Calculations on Si₇C [P4̄3m] with DFT-r2SCAN yield a bulk elastic modulus of 113 GPa.

Calculations on GePb₂C₂ [R3m] with PET-OMAD-S (machine-learned potential) yield a bulk elastic modulus of 70 GPa.

Calculations on α-Sn [Fd3̄m] with DFT-r2SCAN yield a bulk elastic modulus of 43 GPa. Experimentally, it has a bulk modulus of 42.6 GPa (α (diamond cubic)).

With DFT-PBE, we obtain for body-centered cubic Ta a bulk elastic modulus of 197 GPa. In the lab, it shows a bulk modulus of 200 GPa (300 K).

Calculations on B1 VC with DFT-PBE yield a bulk elastic modulus of 304 GPa.

Calculations on Ag₅PdSn₂ [Pmm2] with PET-OMat-S (machine-learned potential) yield a bulk elastic modulus of 80 GPa.

With DFT-r2SCAN, we obtain for CsF [P6₃/mmc] a bulk elastic modulus of 20 GPa. Experiment gives CsF (NaCl structure, Fm-3m) a bulk modulus of 23.89 GPa (298 K, from single-crystal elastic constants).

Calculations on Sn₇C₃Ge₄ [R3m] with PET-MAD-S 1.6 (machine-learned potential) yield a bulk elastic modulus of 67 GPa.

With DFT-PBEsol, we obtain for W₂CSi [P6̄m2] a bulk elastic modulus of 301 GPa.

With DFT-PBE, we obtain for cubic perovskite CsPbI₃ a bulk elastic modulus of 15 GPa. When CsPbI3 (Pnma) is measured, the bulk modulus is 14 GPa (powder, synchrotron XRD in a diamond anvil cell).

With DFT-PBE, we obtain for CuAu-type NaBi a bulk elastic modulus of 29 GPa.

With DFT-PBE, we obtain for PbMg2Se3 [P-3m1] a bulk elastic modulus of 56 GPa.

Calculations on zinc-blende AlN with DFT-PBEsol yield a bulk elastic modulus of 202 GPa. Measurements on AlN (wurtzite, P63mc) find a bulk modulus of 210 GPa (derived from measured elastic constants).

With PET-MAD-S 1.6 (machine-learned potential), we obtain for ordered Sc₀.₈Ga₀.₂N [C2/m] a bulk elastic modulus of 203 GPa.

With Buckingham (force field), we obtain for fluorite TiO₂ a bulk elastic modulus of 269 GPa. Measurements on TiO2 (rutile, P42/mnm) find a bulk modulus of 210 GPa.

With GFN1-xTB (tight binding), we obtain for AlGa₂P₂As [Imm2] a bulk elastic modulus of 64 GPa.